According to HSE06@PBE, InAlP2 (P3m1) (+0.8% biaxial strain in the (0001) plane) has a calculated E_gap of 2.23 eV. As measured, In0.5Al0.5P (zincblende random alloy, F-43m) has a smallest direct gap of 2.6 eV (film, low-temperature optical absorption).